Simulation summary

orthorhombic Ca4Bi2PN (space group Amm2)
functional: r2SCAN+SOC
theoretical E_g: 0.00 eV

rhombohedral Hf3Nb2C5 (space group R-3m)
functional: r2SCAN
length of lattice vector a: 3.231 Å
unit-cell parameter c: 39.64 Å
theoretical density: 10.86 g/cm³
⟨d_NN⟩: 2.276 Å
distance from carbon to the closest atom in its first coordination shell: 2.261 Å
longest C–neighbour distance in the first coordination sphere: 2.307 Å

M'-DyTaO4, ε_[010] = -1%, uniaxial
functional: PBEsol
remark: not the ground state
longest Ta–neighbour distance in the first coordination sphere: 2.186 Å
mean lateral strain ε_lat: 0.231 %

orthorhombic CrCl2 (space group Pnn2)
functional: PBEsol
remark: doubtful
average electron effective mass: 1.85 mₑ

cubic CsPbF3 (space group Pm-3m)
functional: CHGNet 0.3.0+D3(BJ) (machine-learned potential)
atomic volume: 23.0 Å^3/atom
experiment: volume = 22.12 Å³/atom (diffraction)

tetragonal Pb2ZrTiO6 (space group I4/m)
functional: BLYP
remark: without LO-TO splitting
highest optical phonon frequency at Γ: 737 1/cm

rhombohedral Pd3Au3Sn2 (space group R-3m)
functional: PBE
formation enthalpy: -0.25 eV/atom

monoclinic LiFeS2O8 (space group C2/m)
functional: PBEsol
formation enthalpy: -1.56 eV/atom

trigonal Ge2Mo3C3Sn2 (space group P3m1)
functional: LDA
density of states within about 0.2 eV of the Fermi energy: 0.504 states/eV per atom

cubic WRe (space group Pm-3m)
functional: PBE
density of states within about 0.2 eV of the Fermi energy: 0.848 states/eV per atom
average v_F: 6.407 10⁵ m/s
Drude plasma energy ħω_p averaged over directions: 8.675 eV
orientationally averaged ρλ figure of merit: 4.882 10⁻¹⁶ Ω m²

ilmenite-type MnSnO3, under 12 GPa pressure
functional: PBEsol
length of lattice vector a: 5.287 Å
unit-cell parameter c: 13.84 Å
theoretical density: 6.590 g/cm³
⟨d_NN⟩: 2.023 Å
distance from manganese to the closest atom in its first coordination shell: 2.048 Å
longest Mn–neighbour distance in the first coordination sphere: 2.247 Å
experiment: MnSnO3 (R-3) at ambient pressure: a = 5.359, c = 14.505 Å (diffraction)

trigonal InBiTe (space group P3m1), using the InBiSe cell parameters
functional: PBEsol
density of states within about 0.4 eV of the Fermi energy: 0.509 states/eV per atom

Bi2FeAlO6 (space group R3), +3% biaxial strain in the (0001) plane
functional: MACE-MPA-0 (machine-learned potential)
remark: not the ground state
ΔE vs. the undeformed cell: 20.23 meV per atom
avg. in-plane stress (+ = tension): 8.421 GPa

trigonal In2AlGaSSe3 (space group P3m1), ε_[1-100] = -0.8%, uniaxial
functional: LDA
hole effective mass m_h* harmonically averaged over directions: 0.210 mₑ

PtTe2, 2D sheet, +2.25% uniaxial strain along the shortest lattice vector, other dimensions fixed
functional: PBE
E_vac − E_CBM: 4.11 eV

orthorhombic Y3ScGa2N6 (space group Pmmm)
functional: PBEsol
density of states within about 0.4 eV of the Fermi energy: 0.089 states/eV per atom

orthorhombic TaMo (space group Cmmm)
functional: MACE-MPA-0 (machine-learned potential)
atomic volume: 16.8 Å^3/atom

trigonal Mg4SSe2Te (space group P3m1)
functional: MACE-MPA-0 (machine-learned potential)
incompressibility: 46 GPa

tetragonal BaTiO3 (space group P4mm)
functional: HSEsol
theoretical E_g^dir: 3.643 eV
experiment: smallest direct gap = 3.05 eV (298 K, optical absorption)

trigonal HfV2O6 (space group P-3m1)
functional: MACE-MPA-0 (machine-learned potential)
lowest optical phonon frequency at Γ (imaginary shown as negative): 91.03 1/cm

trigonal VSn2S5Se (space group P3m1)
functional: rev-vdW-DF2
net spin moment: 0.11 μB/atom

tetragonal BaSrTi2O6 (space group P4/mmm), uniaxial [001] strain of +3%, laterally clamped
functional: PBEsol
theoretical E_g^dir: 1.948 eV
experiment: BaSrTi2O6 (alloy, Pm-3m): smallest direct gap = 3.96 eV (film, optical transmittance)

trigonal Cu2GaInO4 (space group P-3m1)
functional: r2SCAN
elastic stiffness constant C33: 427.5 GPa
elastic stiffness constant C44: 24.37 GPa

cubic Mg2CdPb (space group F-43m)
functional: PBE+D3(BJ)
formation enthalpy: 0.04 eV/atom

alpha-NaS (space group P-62m)
functional: LDA
atomic volume: 21.1 Å^3/atom
experiment: NaS (R-3m): volume = 26.23 Å³/atom (diffraction)

monoclinic SnGeSe2 (space group Pm), sheared by +1.2% between the [001] and [010] axes
functional: PBEsol
ΔE vs. the undeformed cell: 0.152 meV per atom
shear stress τ: 0.154 GPa

monoclinic SnGeSi4O12 (space group C2)
functional: SevenNet-0 (machine-learned potential)
atomic volume: 14.3 Å^3/atom

trigonal GeSi7C7Sn (space group P3m1), ε_[0001] = -0.5%, uniaxial
functional: LDA
density of states within about 0.4 eV of the Fermi energy: 0.136 states/eV per atom
ΔE vs. the undeformed cell: 0.391 meV per atom
uniaxial stress (+ tensile, − compressive): -2.130 GPa

monoclinic Mg3Cd3Zn2S8 (space group C2/m), under 1.5 GPa pressure
functional: PBE
remark: doubtful
average electron effective mass: 0.27 mₑ

tetragonal BaPbSn2O6 (space group P4/mmm)
functional: LDA
remark: doubtful
hole effective mass m_h* harmonically averaged over directions: 1.380 mₑ

TiBr2, 2D sheet, uniaxial ε = -1.2% along the shortest lattice translation
functional: LDA
average electron effective mass: 1.10 mₑ

Hf3SnO8 (space group P-43m)
functional: PBEsol
lowest optical phonon frequency at Γ (imaginary shown as negative): 115.4 1/cm
average electronic part of the relative permittivity: 5.140
n_∞ (orientational average): 2.267
birefringence Δn (n_e − n_o): 0.000